Calculated properties

compound	space group	case	method	remark	result	lab value
HfZrTi2Ge4Si4	C222	+1.5% uniaxial strain along [010], other dimensions held	LDA	-	density of states within about 0.4 eV of the Fermi level 0.382 states/eV per atom	-
AlB5P6	Amm2	at 6 GPa	GFN1-xTB (tight binding)	-	volume 14.8 Å³ per atom	-
InAl$_{3}$Sb$_{4}$	Amm2	uniaxially strained by +1% along [001]	PBE	-	hole mass (harmonic mean over directions) 0.105 m_e; energy relative to the unstrained cell 0.479 meV/atom; uniaxial stress, positive in tension 0.491 GPa	-
K2NiF4-type SRO214	-	(001)-plane biaxial strain: -0.8%	MACE-MPA-0 (machine-learned potential)	-	energy relative to the unstrained cell 1.061 meV/atom; mean in-plane stress, positive in tension -1.569 GPa	-
NiAs-type magnesium telluride	P6$_{3}$/mmc	-	PBEsol	-	volume 25.7 Å³ per atom	MgTe (P63mc): volume = 33.00 Å³/atom (diffraction)
LaRe$_{3}$Si$_{2}$	P6/mmm	-	SevenNet-l3i5 (machine-learned potential)	doubtful: it relaxed to a cell whose proportions differ from the given one's by over 8%	lowest optical phonon at the zone centre (negative if imaginary) 30.21 cm⁻¹	-
Zr$_{2}$Se$_{3}$Te	P3m1	-	r2SCAN+D3(BJ)	-	formation energy -1.29 eV per atom	-
lead zirconate titanate 50/50	P4/mmm	-	AM05	doubtful: it includes the strain energy of another functional's geometry	formation energy -2.43 eV per atom	-
In4GaSb5	R3m	-	LDA	-	formation energy -0.08 eV per atom	-
Co$_{3}$Te$_{4}$	Fd$\bar{3}$m	(001)-plane biaxial strain: +3%	LDA (VWN)	-	magnetic moment 0.00 μB per atom	-
Cu4OS	P-43m	+1% uniaxial strain along [111]	PBEsol	-	volume 15.6 Å³ per atom	-
Ga$_{2}$AlAs$_{3}$	Imm2	-	SCAN	doubtful: it includes the strain energy of another functional's geometry	formation energy -0.44 eV per atom	-
rock-salt barium monoselenide	Fm$\bar{3}$m	(001) plane strained biaxially by +2.4%, remaining dimensions unchanged	MACE-MPA-0 (machine-learned potential)	-	lowest optical phonon at the zone centre (negative if imaginary) 84.48 cm⁻¹	-
InTl2GaSe4	P2/m	-	PBEsol	-	volume 24.9 Å³ per atom	-
Tb$_{3}$Co$_{4}$Ge$_{4}$	Fmm2	-	PBE	-	lattice constant a 10.25 Å; lattice constant b 10.27 Å; lattice constant c 7.273 Å	-
WMoN2	Pmm2	+0.75% uniaxial strain along [100]	r2SCAN	-	volume 10.2 Å³ per atom	-
YInN$_{2}$	P$\bar{3}$m1	-	PET-MAD-S 1.6+D3(BJ) (machine-learned potential)	-	volume 13.4 Å³ per atom	-
Si$_{2}$GeSn	P$\bar{4}$m2	uniaxially strained by -1% along [001]	MACE-MPA-0 (machine-learned potential)	-	volume 24.5 Å³ per atom	-
Mg$_{3}$Pb$_{5}$O$_{8}$	Imm2	-	PBEsol	-	electron effective mass 0.57 electron masses	-
Sn$_{2}$S$_{3}$Se	P3m1	-	r2SCAN+rVV10	-	computed band gap 0.80 eV	-
LaOBiS$_{2}$	P4/nmm	-	HSE06@PBE	-	computed smallest direct gap 1.268 eV	band gap = 1.0 eV (tetragonal layered, CeOBiS2 type, powder, diffuse reflectance)
Ga$_{2}$AlPAs$_{2}$	I$\bar{4}$m2	-	PBE	-	computed smallest direct gap 1.345 eV	-
MnCoPtNi$_{9}$	P4mm	-	PBE	-	density of states within about 0.4 eV of the Fermi level 1.260 states/eV per atom; spin polarisation near the Fermi level -47.37 %; largest spin moment on one atom 3.155 μB	-
Mo$_{3}$TlTe$_{3}$	P6$_{3}$/m	uniaxially strained by +0.75% along [11$\bar{2}$0]	PET-OMat-S (machine-learned potential)	-	energy relative to the unstrained cell 0.134 meV/atom; uniaxial stress, positive in tension 0.209 GPa	-